Experimentally, Hf3N4 (I-43d) has a volume of 10.75 Å³/atom (diffraction). DFT (PBE) gives spinel Hf₃N₄ an atomic volume of 13.3 Å^3/atom.
When unstrained CaCl2 (deformed rutile, Pnnm) is measured, the static permittivity is 10.5. DFT (PBE) predicts that orthorhombic CaCl2 in Pnnm (+1.2% biaxial strain in the (010) plane) (remark: doubtful: the cell may not be fully relaxed) has a static k value of 7.3.
PET-OMAD-S (machine-learned potential) gives GeBi2S2Te2 in I-4m2 (at 8 GPa) an atomic volume of 24.0 Å^3/atom.
DFT (PBEsol) predicts that Pb2SiN4 in Imma has a mass density of 9.198 g cm⁻³, a mean nearest-neighbor separation of 2.011 Å, a cell length a of 6.224 Å, a unit-cell parameter b of 6.425 Å, a lattice parameter c of 9.003 Å and a mean first-shell distance at the Pb site of 2.231 Å.
PET-OMAD-S (machine-learned potential) gives WHfN₂ in P-6m2 (remark: without LO-TO splitting) an ω_max(Γ) of 583 1/cm.
PW91 gives ZrSiO₄ in F-43m (remark: doubtful) a harmonic mean of the directional hole effective masses of 2.041 mₑ.
DFT (PBE) gives MnPtFe in Imm2 (remark: not the ground state) a ⟨vF⟩ of 3.430 10⁵ m/s and a maximum site-projected spin moment of 3.308 μ_B.
r2SCAN+rVV10 gives Si₂GeO₆ in C2 (remark: doubtful) a harmonic mean of the directional hole effective masses of 3.258 mₑ.
PET-OMat-S (machine-learned potential) gives GaSc₃YN₅ in Cm a GH of 98.43 GPa and a Young's modulus (Voigt–Reuss–Hill average) of 247.6 GPa.
MACE-MPA-0 (machine-learned potential) predicts that FeCo7 in Fmmm has a formation energy per atom of 0.02 eV per atom.
MACE-MPA-0 (machine-learned potential) gives ZnSn₄Se₅ in I4/mmm an atomic volume of 27.6 Å^3/atom.
DFT (PBEsol) predicts that ordered KSn₀.₅Ge₀.₅Cl₃ in P4/mmm (external pressure of 8 GPa) has a cell length a of 5.000 Å, a lattice parameter c of 9.971 Å, a mass density of 3.212 g cm⁻³, a mean nearest-neighbor separation of 2.663 Å, a shortest Cl–X distance (X in the first shell) of 2.415 Å and a maximum distance from Cl to its first-shell neighbors of 2.571 Å.
DFT (PBEsol) gives Nb₃Hf₂N₅ in R-3m (remark: doubtful) a density of states within about 0.2 eV of the Fermi energy of 0.437 states/eV per atom.
Experimentally, CdO (rock salt, Fm-3m) has a smallest direct gap of 2.3 eV. hybrid DFT (HSE06) gives CdO in P6₃/mmc a calculated direct gap Eg,dir of 0.955 eV.
revPBE gives beta-V2N in P-31m (+1% uniaxial strain along [11-20]) a density of states within about 0.2 eV of the Fermi energy of 0.552 states/eV per atom.
As measured, CaSO4 (Cmcm) has a volume of 12.73 Å³/atom (diffraction). DFT (PBEsol) predicts that anhydrite (CaSO₄) has an atomic volume of 12.6 Å^3/atom.
PET-OMat-S (machine-learned potential) gives Al₂PtTa in I4/mmm a GH of 21.28 GPa, a Young's modulus (Voigt–Reuss–Hill average) of 61.20 GPa, a second-order elastic constant C11 of 226.4 GPa, a second-order elastic constant C12 of 155.7 GPa, a second-order elastic constant C13 of 155.8 GPa and a second-order elastic constant C33 of 156.7 GPa.
DFT (PBEsol) predicts that Ga5AlN6 in R3 has a bulk modulus B0 of 191 GPa.
DFT-LDA predicts that ReAuLiCl₆ in R3 has a magnetic moment per atom of 0.00 μB per atom.
GW (G0W0 from PBE) gives ordered In₀.₂₅Ga₀.₇₅S in P3m1 a calculated energy band gap of 2.21 eV.
DFT (PBEsol) gives Ga₂BP₃ in Imm2 (external pressure of 5 GPa) a me* of 0.32 mₑ.
DFT (PBE) gives Pb3S2Se in P-3m1 (+1.5% uniaxial strain along [0001], other dimensions held) (remark: without LO-TO splitting) an ω_max(Γ) of 216 1/cm.
r2SCAN+D3(BJ) predicts that ordered Ga₀.₈Al₀.₂Sb₀.₂As₀.₈ in I-4m2 has a me* of 0.07 mₑ.
DFT (PBE) predicts that Mo₆WC₇ in P-6m2 has a density of states within about 0.4 eV of the Fermi energy of 0.221 states/eV per atom.